Calculated properties

formula; space group; functional; remark; result; experimental value
DyMn₆Sn₆; P6/mmm; DFT-r2SCAN; "4f moments left out; the magnetic order is undecided"; "maximum atomic magnetic moment μ_max 3.65 μ_B; saturation magnetization 0.00 T; unsigned degree of spin polarisation at E_F 0.00 %; FM stabilisation energy against the most favourable competing order -1 meV per magnetic atom"; ordered moment 9.97 μB (for Dy, quoted experimental value), saturation moment per atom 0.2385 μB (4.2 K, high-field free-powder magnetisation)
SrScSi4N7; P63mc; r²SCAN with the gap of HSE06, with independent particles; -; "imaginary part of the film's refractive index at 193 nm 0.59; real part of the film's complex refractive index at 193 nm 2.38"; -